Calculated properties

According to GGA-PBEsol, CaPuO$_4$ [R$\bar{3}$m, No. 166] has a cell volume per atom of 12 Å³ per atom. According to PET-MAD-S 1.6 (machine-learned potential), HfPtS4 [I41md] (remark: without LO-TO splitting) has an ω$_{max}$(Γ) of 429 cm⁻¹. According to r²SCAN, UNi$_4$Al [F$\bar{4}$3m, No. 216] has an electronic density of states near the Fermi level (within about 0.2 eV) of 1.177 states/eV per atom. According to r²SCAN, Ca3SbBrCl2 [P4/mmm] has a Debye temperature derived from elastic moduli of 288.9 K. At the r²SCAN level, CdHgZn3Se5 [R3m] shows a cell volume per atom of 25 Å³ per atom. At the vdW-DF level, MnFe$_2$Pd$_2$Ni$_7$ [Pmm2, No. 25] (biaxially strained by +3% in the (001) plane) shows a computed E$_{gap}$ of 0.0 eV. At the r2SCAN+D3(BJ) level, Ti2I3Br3 [#38] shows a computed direct gap E$_g$,dir of 0.406 eV. At the SCAN+rVV10 level, ordered Ga$_{0.4}$Al$_{0.6}$As [Cm, No. 8] (remark: doubtful: it includes the strain energy of another functional's geometry) shows an enthalpy of formation of -0.5 eV per atom. According to r²SCAN, Na$_2$TcF$_6$ [P$\bar{3}$m1, No. 164] has a lattice parameter along the a axis of 5.529 Å, a length of lattice vector c of 4.167 Å, a theoretical density of 3.882 g/cm^3 and a ⟨d$_{NN}$⟩ of 2.037 Å. At the PET-OMat-S (machine-learned potential) level, GdMnRuGa2 [I-4m2] shows a cell volume per atom of 18 Å³ per atom. As measured, SrHgGeSe4 (Ama2) at ambient pressure has a band gap of 2.42 eV (powder). At the LDA level, SrHgGeSe$_4$ [Ama2, No. 40] (pressure: 3 GPa) shows a computed E$_{gap}$ of 0.9 eV. According to r²SCAN, TaFe4Hg [F-43m] (on the lattice of TaFe4Zn) has an incompressibility of 222 GPa. According to GGA-PBEsol, HfFe$_2$Al [Fm$\bar{3}$m, No. 225] (+2% strain along the [110] axis, no transverse cell relaxation) has an electronic density of states near the Fermi level (within about 0.2 eV) of 1.029 states/eV per atom, an average Fermi velocity of 2.027 10⁵ m/s, a spin polarization around the Fermi energy of -74.25 %, a highest spin magnetic moment among all atomic sites of 0.526 Bohr magnetons and a σ$_{uniaxial}$ (tensile > 0) of 6.159 GPa. According to GGA-PBEsol, V$_3$W$_3$Sb$_2$ [R32, No. 155] has a cell volume per atom of 15 Å³ per atom. At the r2SCAN+D3(BJ) level, HfZr3Se6Te2 [P3m1] shows an electronic density of states near the Fermi level (within about 0.4 eV) of 0.183 states/eV per atom. According to GGA-PBEsol, VCoNi$_2$Si$_8$ [R$\bar{3}$m, No. 166] (pressure: 6 GPa) has a cell volume per atom of 13 Å³ per atom. According to sX-LDA, MgAuAs [P6$_3$/mmc, No. 194] (remark: doubtful) has an electronic density of states near the Fermi level (within about 0.2 eV) of 0.148 states/eV per atom. According to PBEsol+SOC, TiIrCoCu [F$\bar{4}$3m, No. 216] has a net magnetic moment μ of 0.1 μB per atom. At the TPSS level, Ti$_2$Pt$_6$B [Fm$\bar{3}$m, No. 225] (remark: doubtful: it includes the strain energy of another functional's geometry) shows an enthalpy of formation of -0.6 eV per atom. According to rSCAN, Ti$_2$Ta$_2$Cr$_2$C$_3$ [C2/m, No. 12] has an electronic density of states near the Fermi level (within about 0.2 eV) of 0.385 states/eV per atom. At the MACE-MPA-0 (machine-learned potential) level, Tl$_4$MnSnF$_{12}$ [R$\bar{3}$m, No. 166] (biaxially strained by -1% in the (0001) plane) shows an energy difference ΔE with respect to the unstrained lattice of 0.357 meV/atom and a mean biaxial stress (tension positive) of -0.280 GPa. At the HISS+SOC level, Ca$_2$Lu$_2$O$_5$ [P4/mmm, No. 123] shows an electron band mass of 0.41 m_0. At the r2SCAN+D3(BJ) level, C$_2$F$_3$N [Cmc2$_1$, No. 36] (pressure: 3 GPa) shows a cell volume per atom of 12 Å³ per atom. According to r²SCAN, In$_4$Pb$_3$ [R$\bar{3}$m, No. 166] (cell parameters taken from In$_4$Sn$_3$) has an electronic density of states near the Fermi level (within about 0.2 eV) of 0.538 states/eV per atom.